DFT results

With r2SCAN+rVV10, we obtain for CsErS$_2$ in #166 a formation energy of -2.17 eV/atom.
Calculations on h-boron nitride in #194 with r2SCAN+rVV10 yield a formation energy of -1.41 eV/atom. Experimentally, it has a formation enthalpy of -254 kJ/mol, or -1.32 eV/atom (hexagonal (graphite-like)).
With r2SCAN+rVV10, we obtain for NaAu$_2$TaS$_4$ in #121 a formation energy of -0.67 eV/atom.
Calculations on CsSbO2 in C2/c with r2SCAN+rVV10 yield a formation energy of -1.68 eV/atom.
Calculations on AlB2-type titanium diboride with r2SCAN meta-GGA yield a formation energy of -1.12 eV/atom. Measurements on it find a formation enthalpy of -1.119 eV/atom.
Calculations on Cs$_6$PdAu$_2$ in #162 with r2SCAN+rVV10 yield a formation energy of -0.06 eV/atom.
Calculations on SmPtSi$_3$ in #107 with r2SCAN meta-GGA yield a formation energy of -0.81 eV/atom.
Calculations on Hf$_3$Mo$_2$C$_4$ in #166 with r2SCAN meta-GGA yield a formation energy of -0.73 eV/atom.
Calculations on TiPdPt$_2$ in #129 with r2SCAN meta-GGA yield a formation energy of -0.79 eV/atom.
With r2SCAN meta-GGA, we obtain for Na$_8$BaO$_5$ in #164 a formation energy of -1.55 eV/atom.
With HSE06+D3, we obtain for Zn$_2$P$_2$SeS$_5$ in #11 a formation energy of -0.51 eV/atom.
Calculations on Sr$_{12}$O$_{11}$ in #123 with r2SCAN+rVV10 yield a formation energy of -2.87 eV/atom.
Calculations on tetragonal WSi2 in I4/mmm with r2SCAN meta-GGA yield a formation energy of -0.31 eV/atom. Experiment gives it a formation enthalpy of -91.8 kJ/mol.
Calculations on Ba$_2$Sr$_2$Nb$_3$O$_{10}$ in #139 with r2SCAN+rVV10 yield a formation energy of -3.16 eV/atom.
With r2SCAN meta-GGA, we obtain for LiRhSe2 in P-3m1 a formation energy of -0.87 eV/atom.
Calculations on TlBaOBr in P21/m with rev-vdW-DF2 yield a formation energy of -1.82 eV/atom.
Calculations on Li$_4$Be$_2$CO$_2$ in #166 with r2SCAN meta-GGA yield a formation energy of -1.27 eV/atom.
With r2SCAN meta-GGA, we obtain for Ba$_3$Al$_3$Si in #44 a formation energy of -0.33 eV/atom.
Calculations on TcCoAl4 in P4/mmm with r2SCAN meta-GGA yield a formation energy of -0.43 eV/atom.
With r2SCAN meta-GGA, we obtain for Cd$_2$BeTe$_3$ in #44 a formation energy of -0.50 eV/atom.
With r2SCAN meta-GGA, we obtain for NaTh$_3$As$_4$ in #166 a formation energy of -1.37 eV/atom.
Calculations on Ag$_2$ZrCl$_6$ in #162 with r2SCAN+rVV10 yield a formation energy of -1.49 eV/atom.
Calculations on Ca$_2$CeO$_4$ in #55 with r2SCAN meta-GGA yield a formation energy of -3.39 eV/atom.
With r2SCAN+rVV10, we obtain for Li$_2$Ce$_4$N$_4$S$_3$ in #139 a formation energy of -1.83 eV/atom.
With r2SCAN meta-GGA, we obtain for Ca₃Pd₄Pr in P4/mmm a formation energy of -0.69 eV/atom.
With r2SCAN meta-GGA, we obtain for Na$_2$BaMg(PO$_4$)$_2$ in #147 a formation energy of -2.81 eV/atom.
With r2SCAN meta-GGA, we obtain for CsLiH2 in Pmna a formation energy of -0.31 eV/atom.
With r2SCAN meta-GGA, we obtain for CaLaCuO$_4$ in #107 a formation energy of -2.50 eV/atom.
Calculations on LiY$_2$Ru in #225 with r2SCAN+rVV10 yield a formation energy of -0.22 eV/atom.
With r2SCAN+rVV10, we obtain for Cs$_2$CuHS$_2$ in #12 a formation energy of -0.90 eV/atom.
With r2SCAN meta-GGA, we obtain for ScIr4In4 in R-3m a formation energy of -0.44 eV/atom.
With r2SCAN meta-GGA, we obtain for NiSnGe in #166 a formation energy of -0.09 eV/atom.